DFT (PBEsol) predicts that δ′-Ti2N (#141) has a resistivity at 300 K of 32 μΩ cm.
r²SCAN+D4 gives beta-ZrNBr a density-of-states mass of the electrons of 2.81 mₑ, an electrons' least distance to the next band, among the states near their edge of 1.13 eV, an electron mass in the lightest direction of 0.54 mₑ, an electrons' distance to the next band at their edge of 1.18 eV, a density-of-states mass of the holes of 1.32 mₑ and a holes' least distance to the next band, among the states near their edge of 0.74 eV.
r2SCAN meta-GGA predicts that Li5TaS4Br2 (#38) has a volume of 21 Å³/atom.
HSE06 hybrid DFT predicts that sulvanite-type Cu3TaSe4 (P-43m) has a magnetic moment of 0.0 μB/atom.
DFT (PBEsol) gives CaLa3Si4 (#38) a resistivity at 300 K of a square wire 8 nm wide of 92.7 μΩ cm.
vdW-DF-cx predicts that CuBS2 (#122) has a density of 4.11 g/cm³ and an energy above competing phases of -31 meV/atom.
HSE06 hybrid DFT predicts that NaBaCoH6 (#186) has a computed least direct gap of 4.43 eV.
HSE06 hybrid DFT predicts that LuAgS2 (#109) has a computed least direct gap of 3.30 eV.
r²SCAN+rVV10 gives GeSb2Se3S (#160) a lowest optical vibration of -22 cm⁻¹ and a highest vibration at Γ, with the longitudinal shift of 261 cm⁻¹.
r2SCAN meta-GGA gives RbCrF4 (#123) a magnetic moment of 0.0 μB/atom.
r2SCAN meta-GGA gives BaIrGe2Sb (I4mm) a magnetic moment of 0.0 μB/atom.
linear response in PBEsol predicts that ZnAl2 (#164) has an electron-phonon coupling λ of 0.52.
r2SCAN meta-GGA predicts that MgNi3In2 (P6/mmm) has a phonon-limited resistivity at 300 K along the best direction in r2SCAN of 5.80 μΩ cm.
r2SCAN meta-GGA gives klockmannite CuSe (P63/mmc) a mean screening shift of Cu 2p3/2 of 0.28 eV.
HSE06 hybrid DFT gives InAlO3 (#148) a computed least direct gap of 4.54 eV.
r2SCAN meta-GGA predicts that ordered Sr0.5Ca0.5ZrO3 (#11) has a density of 5.03 g/cm³, an energy above competing phases of 11 meV/atom and a cohesive energy of 6.81 eV/atom.
r2SCAN meta-GGA predicts that Ba2N (#166) has a resistivity at 300 K of 72 μΩ cm. Measurements on Ba2N (R-3m) find a resistivity of 160 μΩ cm (293 K, ideal resistivity).
r2SCAN meta-GGA predicts that NiSi2P3 (#9) has a formation energy of -0.3 eV/atom.
PBEsol, from the optical spectrum gives CaTi2Al14Si6 (#227) (wavelength: 555, thickness: 10) a plasma energy of the free electrons of 3.73 eV.
r²SCAN+rVV10 predicts that Cs2CaF4 (#139) (remark: without LO-TO splitting) has a highest zone-center phonon of 414 cm-1.
r²SCAN+rVV10 predicts that NaS2O3 (C2) has a volume of 16 Å³/atom.
HSE06 hybrid DFT predicts that ThTiO4 (I41/a) has a computed least direct gap of 5.55 eV.
r2SCAN meta-GGA gives UTi2TeO10 (#15) a formation energy of -2.7 eV/atom.
a learned potential gives PtCuBe2 (Fm-3m) (pair: Cu Pt) a cost of the cheapest exchange of two atoms by a learned potential, in cells that it relaxed and DFT didn't of 0.50 eV and a height of the lowest other order in the smallest cells, or in any if it lies clearly below the crystal, by a learned potential, in cells that it relaxed and DFT didn't of 14 meV per atom.